Compound  Space group  Case  Theory  Remark  Result  measured
Ta₇Ir₆(101̄1) surface  R3̄m, #166  13.4 Å thin film  HSE03  -  density of states N(E) averaged over approximately E_F ± 0.2 eV 0.791 states/eV per atom  -
CrFe₃Ir₄  I4/mmm, #139  -  r2SCAN+SOC  doubtful  density of states N(E) averaged over approximately E_F ± 0.2 eV 0.873 states/eV per atom; largest atomic spin magnetic moment 2.906 μ_B; maximum on-site orbital magnetic moment (absolute value) 0.081 μ_B  -
Sc₆In₂O(111) surface  Fm3̄m, #225  20.5 Å thin film  GGA-PBEsol  -  density of states N(E) averaged over approximately E_F ± 0.2 eV 1.150 states/eV per atom  -
NbFeGe(001) surface  Pnma, #62  10.5 Å thin film  vdW-DF  -  density of states N(E) averaged over approximately E_F ± 0.2 eV 0.780 states/eV per atom; degree of spin polarisation around E_F -20.21 %; largest atomic spin magnetic moment 2.552 μ_B  -
Au₃Ag₂In₂  C2/m, #12  -  LDA  -  density of states N(E) averaged over approximately E_F ± 0.2 eV 0.313 states/eV per atom  -
IrRh₂Al₃  P4/mmm, #123  -  HSE12  -  density of states N(E) averaged over approximately E_F ± 0.2 eV 0.145 states/eV per atom  -
VMo(001) surface  P4/nmm, #129  12.2 Å thin film  HSE  doubtful: the cells may differ in a second way, such as a distortion that only some of them made, so their differences needn't come from the stated change  density of states N(E) averaged over approximately E_F ± 0.2 eV 1.028 states/eV per atom  -
MoAl  P4/nmm  (100) surface, 8.0 Å film  HSE  -  density of states N(E) averaged over approximately E_F ± 0.2 eV 0.747 states/eV per atom  -
Ba₂N(101̄1) surface  R3̄m, #166  10.1 Å thin film  LDA  -  density of states N(E) averaged over approximately E_F ± 0.2 eV 0.549 states/eV per atom  -
MgLa₂Al(110) surface  P4/mmm, #123  8.0 Å thin film  HSE  doubtful: the cells may differ in a second way, such as a distortion that only some of them made, so their differences needn't come from the stated change  density of states N(E) averaged over approximately E_F ± 0.2 eV 0.725 states/eV per atom  -
VMo2  Cmcm  (110) surface, 12.0 Å film  r2SCAN+SOC  -  density of states N(E) averaged over approximately E_F ± 0.2 eV 0.818 states/eV per atom  -
CoNi₂Cu₂(101̄0) surface  P3̄m1, #164  8.6 Å thin film  HSE  doubtful: the cells may be in different spin or electronic states, so their differences needn't come from the stated change  density of states N(E) averaged over approximately E_F ± 0.2 eV 0.264 states/eV per atom; degree of spin polarisation around E_F -19.64 %; largest atomic spin magnetic moment 2.200 μ_B  -
Zr₂NbIn(110) surface  P4/mmm, #123  7.5 Å thin film  r2SCAN+D3(BJ)  -  density of states N(E) averaged over approximately E_F ± 0.2 eV 1.105 states/eV per atom  -
PrAgSb₂  P4/nmm, #129  -  GGA-PBEsol  -  density of states N(E) averaged over approximately E_F ± 0.2 eV 2.099 states/eV per atom; degree of spin polarisation around E_F 86.37 %; largest atomic spin magnetic moment 1.971 μ_B  ordered moment 2.95 μB (for Pr, give or take 0.1, at 1.4 K, by neutron diffraction, on a powder)
Mg₄NbRh₅  P4/mmm, #123  -  HSE12  -  density of states N(E) averaged over approximately E_F ± 0.2 eV 0.284 states/eV per atom  -
FeCo2Al3  P4/mmm  (101) surface, 8.0 Å film  GGA-PBEsol  -  density of states N(E) averaged over approximately E_F ± 0.2 eV 0.632 states/eV per atom; degree of spin polarisation around E_F -33.64 %; largest atomic spin magnetic moment 1.852 μ_B  -
MgLa₃Al  Cmcm, #63  -  r2SCAN+D3(BJ)+SOC  -  density of states N(E) averaged over approximately E_F ± 0.2 eV 0.859 states/eV per atom  -
SrPd2In  R-3m  (10-10) surface, 8.0 Å film  HSE  doubtful  density of states N(E) averaged over approximately E_F ± 0.2 eV 0.281 states/eV per atom  -
NiSeS(001) surface  P2₁3, #198  5.7 Å thin film  r²SCAN  -  density of states N(E) averaged over approximately E_F ± 0.2 eV 0.284 states/eV per atom  -
Sr₂RhGa(112̄0) surface  R3m, #160  10.7 Å thin film  HSE  -  density of states N(E) averaged over approximately E_F ± 0.2 eV 0.577 states/eV per atom  -
PtPdAgB(112̄0) surface  R3m, #160  9.2 Å thin film  r²SCAN  -  density of states N(E) averaged over approximately E_F ± 0.2 eV 0.301 states/eV per atom  -
Hf₂Ni₄ZnIn  P3̄m1, #164  -  optPBE-vdW  -  density of states N(E) averaged over approximately E_F ± 0.2 eV 0.685 states/eV per atom  -
MgLa₂Y(110) surface  P4mm, #99  5.2 Å thin film  GGA-PBEsol  -  density of states N(E) averaged over approximately E_F ± 0.2 eV 1.599 states/eV per atom  -
Sc₅Bi₄Se(100) surface  I4/mmm, #139  8.3 Å thin film  HSE  -  density of states N(E) averaged over approximately E_F ± 0.2 eV 0.327 states/eV per atom  -